Q: What does DFT-PBE give for nickel trialuminide in R3̄m, #166?
A: The volume is 14.6 Å³ per atom.

Q: What does PET-MAD-S 1.6 (machine-learned potential) give for In₂GaAsSb₂ in Pm, #6 (remark: without LO-TO splitting)?
A: The highest Γ-point phonon frequency is 219 cm^-1.

Q: What does BLYP give for Pd₆Ge₂Si in P6̄, #174 (+1% biaxial strain in the (0001) plane)?
A: The mean density of states in a window of roughly ±0.2 eV centred on E_F is 0.218 states/eV per atom.

Q: What does AM05 give for CsW₂S₆ in Fd3̄m, #227?
A: The computed E_gap is 0.00 eV.

Q: What does PET-OMat-S (machine-learned potential) give for orthorhombic strontium hafnium oxide in Pnma, #62?
A: The ΔE (vs. I4/mcm phase) is -5.73 meV/atom.

Q: What does DFT (r2SCAN) give for BaMn₂Bi₂ in I4/mmm, #139 (+3.6% biaxial strain in the (100) plane)?
A: The net magnetization is 0.00 Bohr magnetons per atom.

Q: What does Stillinger-Weber (force field) give for HgZnSSe in R3m (+3% biaxial strain in the (0001) plane)?
A: The E_strain is 15.31 meV/atom and the mean in-plane stress σ_∥ (positive = tensile) is 3.434 GPa.

As measured, PbTiO3 (P4mm) has a formation enthalpy of -1191 kJ/mol (single crystal, 298 K, Knudsen effusion mass spectrometry with DSC heat capacities).
Q: What does PW91 give for tetragonal PbTiO3 in P4mm (remark: doubtful: it includes the strain energy of another functional's geometry)?
A: The enthalpy of formation is -2.34 eV/atom.